DFT results

| formula | symmetry | system | theory | remark | result | measured |
|---|---|---|---|---|---|---|
| Al4Bi2PSb | Pmm2, orthorhombic | - | PBEsol | - | Hill shear modulus 27.73 GPa; isotropic Young's modulus in the Voigt–Reuss–Hill (VRH) scheme 71.05 GPa | - |
| NiRu2 | Immm, orthorhombic | - | PET-OMat-S (machine-learned potential) | - | Hill shear modulus 128.4 GPa; isotropic Young's modulus in the Voigt–Reuss–Hill (VRH) scheme 329.1 GPa; Hill-averaged Poisson ratio 0.281; polycrystalline longitudinal sound velocity 6.129 km/s; transverse wave speed cT in a polycrystalline solid 3.380 km/s; Debye temperature ΘD from the average sound velocity 478.9 K | - |
| Al5CuNbTi | P4/mmm, tetragonal | - | PET-MAD-S 1.6 (machine-learned potential) | - | Hill shear modulus 86.34 GPa; isotropic Young's modulus in the Voigt–Reuss–Hill (VRH) scheme 207.2 GPa; C11 201.7 GPa; C12 97.41 GPa; C13 57.08 GPa; C33 210.6 GPa | - |
| magnesium oxide | Pm-3n, cubic | - | PBE | - | Hill shear modulus 34.61 GPa; isotropic Young's modulus in the Voigt–Reuss–Hill (VRH) scheme 92.54 GPa; ΔE relative to the B1 phase 135.2 meV per atom | MgO (cubic, Fm-3m): Young's modulus = 320 GPa; MgO (periclase, Fm-3m): shear modulus = 131 GPa (298 K, VRH aggregate from single-crystal moduli) |
| HfPtS4 | P2/m, monoclinic | - | rVV10 | - | Hill shear modulus 22.65 GPa; isotropic Young's modulus in the Voigt–Reuss–Hill (VRH) scheme 57.49 GPa; Hill-averaged Poisson ratio 0.269 | - |
| MgSnN2 | P3m1 | on the lattice of MgGeN2 | PBE | - | Hill shear modulus 48.44 GPa; isotropic Young's modulus in the Voigt–Reuss–Hill (VRH) scheme 135.4 GPa; C11 316.5 GPa; C12 195.9 GPa; C13 161.0 GPa | - |
| Hf2Zr3O10 | I4/mmm | - | MACE-MPA-0 (machine-learned potential) | - | Hill shear modulus 90.25 GPa; isotropic Young's modulus in the Voigt–Reuss–Hill (VRH) scheme 240.2 GPa; C11 354.7 GPa; C12 268.3 GPa; C13 87.90 GPa; C33 536.2 GPa | - |
| BaO6SrZr2 | Amm2, orthorhombic | - | rigid-ion Morse (force field) | doubtful | Hill shear modulus 101.7 GPa; isotropic Young's modulus in the Voigt–Reuss–Hill (VRH) scheme 256.9 GPa; C11 387.0 GPa; C12 78.61 GPa; C13 77.21 GPa; C33 387.9 GPa | - |
| nickel disilicide | Fm-3m, cubic | - | PET-OMat-S (machine-learned potential) | - | Hill shear modulus 39.30 GPa; isotropic Young's modulus in the Voigt–Reuss–Hill (VRH) scheme 107.9 GPa; C11 178.3 GPa; C12 122.8 GPa; C44 49.60 GPa | - |
| C6Ta5Ti | P-3m1, trigonal | - | PET-OMAD-S (machine-learned potential) | - | Hill shear modulus 160.6 GPa; isotropic Young's modulus in the Voigt–Reuss–Hill (VRH) scheme 407.3 GPa; C11 495.3 GPa; C12 167.6 GPa; C13 215.2 GPa; C33 447.5 GPa | C6Ta5Ti (alloy, Fm-3m): Young's modulus = 544 GPa |
| AsCHf2 | R-3m, rhombohedral | - | PET-OMAD-S (machine-learned potential) | - | Hill shear modulus 100.3 GPa; isotropic Young's modulus in the Voigt–Reuss–Hill (VRH) scheme 251.3 GPa; C11 291.8 GPa; C12 94.04 GPa; C13 116.2 GPa; C33 289.6 GPa | - |
| ordered Sc0.5In0.5N | P3m1, trigonal | - | PBE | - | Hill shear modulus 48.12 GPa; isotropic Young's modulus in the Voigt–Reuss–Hill (VRH) scheme 128.4 GPa; C11 211.9 GPa; C12 109.7 GPa; C13 93.96 GPa | - |
| SbP4TaO10 | Pc | - | MACE-MPA-0 (machine-learned potential) | - | Hill shear modulus 20.64 GPa; isotropic Young's modulus in the Voigt–Reuss–Hill (VRH) scheme 53.62 GPa | - |
| GeO8Si2Sn | Pmmm, orthorhombic | - | SevenNet-0 (machine-learned potential) | - | Hill shear modulus 125.0 GPa; isotropic Young's modulus in the Voigt–Reuss–Hill (VRH) scheme 318.5 GPa | - |
| Hg6S2Se3Te | C2, monoclinic | - | Stillinger-Weber (force field) | - | Hill shear modulus 19.39 GPa; isotropic Young's modulus in the Voigt–Reuss–Hill (VRH) scheme 52.04 GPa; Hill-averaged Poisson ratio 0.342; polycrystalline longitudinal sound velocity 3.157 km/s; transverse wave speed cT in a polycrystalline solid 1.548 km/s; Debye temperature ΘD from the average sound velocity 170.7 K | - |
| alpha-tin | Fd-3m, cubic | - | PET-OMat-S (machine-learned potential) | - | Hill shear modulus 17.57 GPa; isotropic Young's modulus in the Voigt–Reuss–Hill (VRH) scheme 44.93 GPa; C11 48.68 GPa; C12 26.44 GPa; C44 23.87 GPa; Hill-averaged Poisson ratio 0.279 | C11 = 69.1 GPa (α (diamond cubic)), C12 = 29.3 GPa (gray tin, 300 K), C44 = 36.2 GPa (semiconducting form); Sn (I41/amd): Young's modulus = 49.9 GPa (cast); Sn (tetragonal, I41/amd): Poisson's ratio = 0.33 (298 K); Sn (β, I41/amd): shear modulus = 18.4 GPa (293 K) |